First-principles data

formula	symmetry	system	functional	remark	result	measured
NaMgAsO₄	I4̄	-	hybrid DFT (HSE06)	doubtful	orientationally averaged effective hole mass (harmonic average) 5.769 mₑ	-
Fe₂CoPd₃	P2/m	-	r2SCAN+rVV10	doubtful: the run may have ended in a false, metastable or unconverged electronic or spin state	near-Fermi-level density of states (DOS, window half-width ≈ 0.2 eV) 0.699 states/eV per atom; spin polarization near the Fermi level -66.15 %	-
CaSiSe₃	Pm3̄m	-	DFT (PBEsol)	-	enthalpy of formation -0.63 eV per atom	-
Ti₅Mo₄Ni	P4/mmm	-	MS1	-	near-Fermi-level density of states (DOS, window half-width ≈ 0.2 eV) 1.303 states/eV per atom	-
CrMn₂Pd	Fm3̄m	-	LDA (VWN)	doubtful	calculated bandgap 0.00 eV	-
ordered Sn₀.₅Ge₀.₅Se₀.₂₅Te₀.₇₅	Cmmm	-	PET-OMAD-S (machine-learned potential)	-	Voigt–Reuss–Hill shear modulus 26.21 GPa; modulus of elasticity (Hill average) 67.10 GPa; νH 0.280; speed of sound (longitudinal, polycrystalline) 3.651 km s⁻¹; speed of sound (shear waves, polycrystal) 2.018 km s⁻¹; Debye temperature (elastic) 222.5 K	-
CS2	P42/mnm	at 0.5 GPa	DFT (LDA)	without LO-TO splitting	top zone-centre optical mode 1526 cm⁻¹	CS2 (Cmce) at ambient pressure: highest zone-centre phonon 1530 cm⁻¹ (ATR infrared)
YTeS	Cm	-	MACE-MPA-0 (machine-learned potential)	without LO-TO splitting	top zone-centre optical mode 287 cm⁻¹	-
Fe14CoGa	Cmmm	-	DFT (PBEsol)	-	cell length a 5.643 Å; b lattice parameter 7.927 Å; lattice parameter c 7.927 Å; ρ 8.528 g/cm³; average nearest-neighbor distance 2.419 Å	-
MnFe₄Al₃	P4/mmm	[001] axis strained uniaxially by -1%	DFT (PBEsol)	doubtful: the run may have ended in a false, metastable or unconverged electronic or spin state	net magnetization 0.25 Bohr magnetons per atom	-
ordered NaIn₀.₅Ga₀.₅S₂	Amm2	-	DFT (PBEsol)	doubtful	orientationally averaged effective hole mass (harmonic average) 1.577 mₑ	-
Mg₂Sc₆O	Fm3̄m	-	MACE-MPA-0 (machine-learned potential)	-	bulk modulus B0 71 GPa	-
C₁₄H₂₄Si₂	C2/m	at 0.5 gigapascals	r2SCAN+rVV10	doubtful	orientationally averaged effective hole mass (harmonic average) 2.475 mₑ	-
CoPd₂PtTe₆	R3̄	at 1 gigapascals	HSE12s	-	near-Fermi-level density of states (DOS, window half-width ≈ 0.2 eV) 0.334 states/eV per atom	-
Mg2Si2SbPAs2	C2	-	EV93	-	me* 0.31 mₑ	-
Pd₅Cu₂Sb	I4/mmm	-	DFT (PBEsol)	-	near-Fermi-level density of states (DOS, window half-width ≈ 0.2 eV) 0.448 states/eV per atom; Voigt–Reuss–Hill shear modulus 53.58 GPa; modulus of elasticity (Hill average) 146.4 GPa; stiffness matrix element C11 252.8 GPa; stiffness matrix element C12 131.8 GPa; stiffness matrix element C13 166.8 GPa	-
MoCrIr₆	P4/mmm	-	DFT (r2SCAN)	-	near-Fermi-level density of states (DOS, window half-width ≈ 0.2 eV) 0.591 states/eV per atom; spin polarization near the Fermi level 43.50 %; largest single-site spin moment (m_max) 2.853 μ_B	-
Cd₄BeS₅	R3m	-	DFT (PBEsol)	-	orientationally averaged effective hole mass (harmonic average) 0.361 mₑ	-
K₂TeBr₄I₂	C2/m	biaxial ε∥ = -3%, (010) plane	hybrid DFT (HSE06)	-	cell length a 13.26 Å; b lattice parameter 8.008 Å; lattice parameter c 7.791 Å; ρ 3.771 g/cm³; average nearest-neighbor distance 2.911 Å; minimum first-shell distance around Te 2.706 Å	-
ZrNbSe₂Te₂	P3̄m1	-	PBEsol+DMFT	-	largest persistent d-electron local moment in the paramagnet 0.319 μ_B; largest instantaneous d-shell magnetic moment 1.738 μ_B; quasiparticle mass renormalisation 1.152	-
Ti₃SnO₈	Immm	-	DD-RSH-CAM	-	calculated min. direct gap 4.344 eV	-
Hf₅Ga₂Ge₃	R3̄m	-	DFT (PBEsol)	-	near-Fermi-level density of states (DOS, window half-width ≈ 0.2 eV) 0.464 states/eV per atom	-
Ta₃Mn₅Co₃Zn	P3m1	-	SevenNet-l3i5 (machine-learned potential)	-	frequency of the lowest Γ-point optical mode (negative values denote imaginary frequencies) 65.57 cm⁻¹	-
Nb2Au4Cd3	P-3m1	-	HSEsol	-	calculated bandgap 0.00 eV	-
MnW₃Co₈	P4̄m2	in the NbW₃Co₈ lattice	DFT (r2SCAN)	-	near-Fermi-level density of states (DOS, window half-width ≈ 0.4 eV) 0.959 states/eV per atom; spin polarization near the Fermi level -40.94 %; largest single-site spin moment (m_max) 3.708 μ_B	-
Au₃TaSe₄	Ima2	-	DFT (LDA)	doubtful: it includes the strain energy of another functional's geometry	enthalpy of formation 0.07 eV per atom	-
ordered Al₀.₅Ga₀.₅S	Cm	-	rVV10	-	frequency of the lowest Γ-point optical mode (negative values denote imaginary frequencies) 75.23 cm⁻¹	-
alpha-TeO₂	P4₁2₁2	-	SCAN+rVV10	-	strong optical absorption onset E_onset at 10 μm⁻¹ 3.560 eV; reflectivity at 589 nm 18.55 %; n at 589 nm 2.513; k (589 nm) 0.000; n at 193 nm 1.930; k (193 nm) 1.482	refractive index 2.26 (at 633 nm)
LaScH₂ClI₃	P3m1	-	HSE06+D3	-	ρ 4.886 g/cm³; average nearest-neighbor distance 2.657 Å; cell length a 3.955 Å; lattice parameter c 30.21 Å; ⟨d⟩ from the La site to its 3 NNs 2.284 Å	-
ordered Hf₀.₅Zr₀.₅GeAs	P4mm	-	OFR2	-	enthalpy of formation -0.76 eV per atom	-
HfNb₂Ga₄	Immm	-	DFT (PBEsol)	-	ρ 9.242 g/cm³; average nearest-neighbor distance 2.513 Å; cell length a 3.484 Å; b lattice parameter 3.883 Å; lattice parameter c 17.08 Å; ⟨d⟩ from the Nb site to its 7 NNs 2.717 Å	-
Cu₃Mo₁₃	Amm2	-	DFT (r2SCAN)	-	near-Fermi-level density of states (DOS, window half-width ≈ 0.4 eV) 0.769 states/eV per atom	-